When CdO (Fm-3m) is measured, the linear thermal expansion coefficient is 14 10⁻⁶/K (300 K, handbook value).
Q: What does r2SCAN, quasi-harmonic to first order give for cubic CdO (space group F4̄3m, no. 216)?
A: The mean linear thermal expansion at 300 K by r2SCAN is 0.5 10⁻⁶/K, the mean linear thermal expansion from 300 to 1000 K by r2SCAN is 1.8 10⁻⁶/K, the mean Grüneisen parameter at 300 K by r2SCAN is 0.08 and the thermal pressure coefficient at 300 K by r2SCAN is 0.17 MPa/K.

Q: What does Boltzmann equation in r2SCAN give for tetragonal Li₆MgCl₈ (space group P4̄2m, no. 111) (temperature: 300)?
A: The mean lattice thermal conductivity in r2SCAN at 300 K is 3.4 W/(m K), the lattice thermal conductivity in its worst direction at 300 K by the Boltzmann equation in r2SCAN is 3.40 W/(m K), the ratio of the best direction's lattice thermal conductivity to the worst's at 300 K by the Boltzmann equation in r2SCAN is 1.02, the mean width of the phonons, as a share of their frequency, at 300 K by the Boltzmann equation in r2SCAN is 2.70 % and the share of the lattice thermal conductivity that is tunnelling between modes at 300 K by the Boltzmann equation in r2SCAN is 9.00 %.

Measurements on RhAsS (pyrite type, Pa-3) find a density of 7.22 g/cm³ (298 K, X-ray density).
Q: What does r2SCAN+rVV10 give for cubic RhAsS (space group P2₁3, no. 198)?
A: The density is 7.18 g/cm³, the energy above competing phases is 7 meV/atom and the cohesive energy is 4.75 eV/atom.

Task: estimate the HSE result for weberite-type Y₃TaO₇ (space group C222₁, no. 20).
Answer: calculated least direct gap 5.42 eV

Q: What does r²SCAN give for the (101) face of modderite (CoAs)?
A: The work function is 5.13 eV.

Task: estimate the r²SCAN result for orthorhombic V₂MnCo₂NiSb₃ (space group Imm2, no. 44).
Answer: formation energy -0.26 eV per atom

Q: What does r2SCAN+rVV10 give for KNbSe2 (space group P21/m)?
A: The density is 5.24 g/cm³, the energy above competing phases is 44 meV/atom, the cohesive energy is 4.44 eV/atom and the states at Fermi level is 0.27 per eV per atom.

Task: estimate the Boltzmann equation in PET-MAD, on a structure that the potential relaxed and DFT didn't result for monoclinic SiTeS (space group C2/m, no. 12) (temperature: 300).
Answer: share of the lattice thermal conductivity that is tunnelling between modes at 300 K by the Boltzmann equation in a learned potential 5.69 %, share of the heat-carrying phonons' scattering that is by four-phonon collisions at 300 K by the Boltzmann equation in a learned potential 35.3 %, free path beyond which half of the heat is carried at 300 K by the Boltzmann equation in a learned potential 9.9 nm, lattice thermal conductivity along a at 300 K by the Boltzmann equation in a learned potential 0.42 W/(m K), lattice thermal conductivity along b at 300 K by the Boltzmann equation in a learned potential 4.54 W/(m K) and lattice thermal conductivity along c at 300 K by the Boltzmann equation in a learned potential 0.36 W/(m K)

Task: estimate the rev-vdW-DF2 result for monoclinic PdGeS₃ (space group C2/m, no. 12).
Answer: volume 21.6 Å³ per atom

Task: estimate the r2SCAN+rVV10 result for orthorhombic La₂Ge₃Te₅Se₅ (space group Pmn2₁, no. 31).
Answer: formation energy -0.82 eV per atom

Q: What does r²SCAN give for tetragonal Mg₂Ni₉Ga₈ (space group I4/m, no. 87)?
A: The density is 7.81 g/cm³, the energy above competing phases is 44 meV/atom, the cohesive energy is 3.92 eV/atom and the states at Fermi level is 0.46 per eV per atom.

Q: What does HSE give for orthorhombic Ag₂MgSiTe₄ (space group Pmn2₁, no. 31)?
A: The calculated least direct gap is 1.52 eV.

Task: estimate the isotropic Eliashberg theory in PBEsol result for hexagonal SrCa₃Al₄Si₄ (space group P6̄m2, no. 187).
Answer: superconducting temperature by isotropic Eliashberg theory 8.4 K

Q: What does r²SCAN give for cubic Ca₆Sn₂NF (space group Fm3̄m, no. 225)?
A: The volume is 23.4 Å³ per atom.

Q: What does strained cells' stresses (r2SCAN+rVV10) give for triclinic LaIr₄Sn₂GeSb₉ (space group P1, no. 1) (temperature: 300, bands: hse06, carriers: electrons, doping: 19)?
A: The longitudinal modulus, as AMSET was given it is 202 GPa.

Task: estimate the r²SCAN result for monoclinic Sr₃CaSc₃In₄GaO₁₆ (space group Pm, no. 6).
Answer: static permittivity behind the polarons 17.7 and saturation velocity by the textbook estimate 1.36 10⁵ m/s